1. Hf3CO2 (#71), (001) biaxial strain, ε = +1%: r2SCAN lowest optical phonon at the zone centre (negative if imaginary) 67.20 cm⁻¹
2. MoCoRh5Ge (#47): HSEsol calculated band gap 0.00 eV
3. K2Na2SeTe (P4mm): LDA volume 29.5 Å³ per atom
4. AgPt3Cu2Al2 (#69): PBEsol (remark: doubtful: the cell and its end members may not have kept one structure) energy of mixing from Pt2CuAl and Ag2CuAl in the P4/mmm structure -1.593 meV/atom
5. IBrCl2 (P-1), at 2 GPa: r2SCAN+D4 calculated smallest direct gap 1.554 eV
6. Zr6Ge2Al (#189): PBEsol (remark: doubtful: the average over energy may be far from the value at the Fermi level itself, and can even change the other way) density of states within about 0.2 eV of the Fermi level 1.118 states/eV per atom
7. CaCu3B (#187): PBEsol resistivity times mean free path, ρλ (in the basal plane) 15.56 10⁻¹⁶ Ω m², resistivity times mean free path, ρλ (along c) 5.929 10⁻¹⁶ Ω m², Poisson's ratio (Hill average) 0.341, longitudinal speed of sound in a polycrystal 4.897 km/s, transverse speed of sound in a polycrystal 2.406 km/s, elastic Debye temperature 334.9 K
8. MgPd5Te (#123): LAK energy of formation -0.43 eV per atom
9. 3R-zinc indium sulfide, (0001) biaxial strain, ε = +1%: HSE06+D3 volume 23.1 Å³ per atom [experiment: unstrained ZnIn2S4 (R3m): volume 22.65 Å³/atom (diffraction)]
10. CdRhNiIn (#216): HSE06 lowest optical phonon at the zone centre (negative if imaginary) 130.8 cm⁻¹
11. L11 PtCu, P = 3 GPa: TPSS volume 13.5 Å³ per atom
12. BaMgAu2In2 (P-3m1): LDA calculated band gap 0.00 eV
13. CsCaIrH6 (F-43m): r2SCAN lowest optical phonon at the zone centre (negative if imaginary) 31.86 cm⁻¹, mean electronic relative permittivity 3.522, long-wavelength refractive index (mean over directions) 1.877, birefringence (extraordinary less ordinary index) 0.000
14. NbMo (#65): LAK density of states within about 0.2 eV of the Fermi level 0.717 states/eV per atom, mean Fermi velocity 6.698 10⁵ m/s
15. TaVIr10 (#12): HSE06 volume 14.1 Å³ per atom
16. CaY2TiO6 (R3), on the lattice of CaIn2TiO6: r2SCAN lowest optical phonon at the zone centre (negative if imaginary) 163.4 cm⁻¹, mean electronic relative permittivity 4.240, long-wavelength refractive index (mean over directions) 2.059, birefringence (extraordinary less ordinary index) -0.048
17. GaAl3NAs3 (#160): r2SCAN energy of formation -0.42 eV per atom
18. BSe (Fmm2): HSE06+D3 calculated band gap 2.86 eV
19. Zr3Li3Cu2 (P-62m): HSEsol calculated band gap 0.00 eV
20. Sc6Sn2N (#225): HSE06 bulk modulus 87 GPa
21. KVCl6 (#216): PBEsol bulk modulus 9 GPa
22. Ca2RhNiZn (#44), P = 6 GPa: HSE06 lowest optical phonon at the zone centre (negative if imaginary) 119.5 cm⁻¹
23. ordered Mg0.5Cd0.25Zn0.25Se (#115): MACE-MPA-0 (machine-learned potential) lowest optical phonon at the zone centre (negative if imaginary) 42.11 cm⁻¹
24. Li2PdF3Cl (Amm2): r2SCAN density 3.599 g/cm³, mean distance to the nearest neighbour 1.989 Å, lattice constant a 3.059 Å, lattice constant b 9.171 Å, lattice constant c 6.999 Å, mean distance from the Li site to its 6 nearest neighbours 2.333 Å
25. MgCd5S6 (#8): BEEF-vdW calculated smallest direct gap 1.428 eV
26. Ca4Mg2BiAsSb2 (#6): HSE06 calculated smallest direct gap 1.180 eV, hole mass (harmonic mean over directions) 0.253 m_e, shear modulus (Hill average) 23.82 GPa, Young's modulus (Hill average) 59.35 GPa, Poisson's ratio (Hill average) 0.246, longitudinal speed of sound in a polycrystal 4.091 km/s
27. BiMoN3 (#63): HISS lowest optical phonon at the zone centre (negative if imaginary) -56.31 cm⁻¹
28. In3GaSb4 (P-4m2): HSE06 calculated smallest direct gap 0.270 eV
29. K2PdSe2 (Immm): PBEsol lowest optical phonon at the zone centre (negative if imaginary) 64.40 cm⁻¹
30. Pt3AuInSn (P3m1): WC (remark: doubtful: it includes the strain energy of another functional's geometry) energy of formation -0.26 eV per atom
31. Ga2PbBr6 (R3): HSE06+D3 calculated band gap 3.43 eV
32. Sc2ZnAl3 (#194): HSE06 density of states within about 0.4 eV of the Fermi level 0.551 states/eV per atom, shear modulus (Hill average) 64.58 GPa, Young's modulus (Hill average) 156.1 GPa, elastic constant C11 181.7 GPa, elastic constant C12 46.44 GPa, elastic constant C13 46.54 GPa